First-principles data

At the HSEsol level, MgZn2O3 (space group P3m1) shows a calculated minimum direct band gap of 2.792 eV. When MgZn2O3 (alloy, P63mc) is measured, the band gap is 3.99 eV (film, optical transmission).
According to r2SCAN, hexagonal diamond tin(101̄1) (space group P6₃/mmc, No. 194) (H-terminated 8.8 Å slab) has a calculated minimum direct band gap of 0.903 eV. In the lab, bulk Sn (α, Fd-3m) shows a band gap of 0.0 eV (300 K).